Ba₂AlNbO₆ (space group Fm3̄m, no. 225), (111) plane strained biaxially by -1% by HSE06 hybrid DFT => lattice constant a 7.906 Å, density 6.593 g/cm³, mean distance to the nearest neighbour 2.128 Å, shortest distance from Ba to its first shell of neighbours 2.781 Å, longest distance from Ba to its first shell of neighbours 2.813 Å, strain normal to the (111) plane 0.482 %
CsK₂TlCl₄ (space group P2/m, no. 10), (010) plane strained biaxially by +0.5% by r2SCAN meta-GGA => lattice constant a 7.957 Å, lattice constant b 4.549 Å, lattice constant c 8.083 Å, density 3.347 g/cm³, mean distance to the nearest neighbour 3.192 Å, shortest distance from K to its first shell of neighbours 3.119 Å
TeP₂O₆F₂ (space group P3̄, no. 147), (0001) plane strained biaxially by +2% by HSE06+D3 => lattice constant a 5.317 Å, density 3.314 g/cm³, mean distance to the nearest neighbour 1.574 Å, shortest distance from O to its first shell of neighbours 1.512 Å, longest distance from O to its first shell of neighbours 1.512 Å, strain normal to the (0001) plane -2.781 %
V₅S₄ (space group I4/m, no. 87), ε_[001] = +1%, uniaxial by r2SCAN meta-GGA => lattice constant a 8.919 Å, lattice constant c 3.199 Å, density 4.998 g/cm³, mean distance to the nearest neighbour 2.341 Å, shortest distance from V to its first shell of neighbours 2.323 Å, longest distance from V to its first shell of neighbours 2.619 Å; vs lab value: unstrained V5S4 (I4/m): a = 8.988, c = 3.224 Å (diffraction)
Ta₂V₂Si₄As₃P (space group I4mm, no. 107) by r2SCAN meta-GGA => lattice constant a 4.851 Å, lattice constant c 15.23 Å, density 7.707 g/cm³, mean distance to the nearest neighbour 2.545 Å
Hf2ZrO (space group Cc) by r2SCAN meta-GGA => lattice constant a 9.685 Å, lattice constant b 5.611 Å, lattice constant c 6.068 Å, density 11.06 g/cm³, mean distance to the nearest neighbour 2.247 Å, β of the conventional cell 122.3 °
ScTaPd₆ (space group P4/mmm, no. 123) by r2SCAN meta-GGA => lattice constant a 3.951 Å, lattice constant c 7.930 Å, density 11.59 g/cm³, mean distance to the nearest neighbour 2.765 Å
MoRuCoSi₃ (space group Pmm2, no. 25) by r2SCAN meta-GGA => lattice constant a 3.853 Å, lattice constant b 3.957 Å, lattice constant c 5.717 Å, density 6.481 g/cm³, mean distance to the nearest neighbour 2.380 Å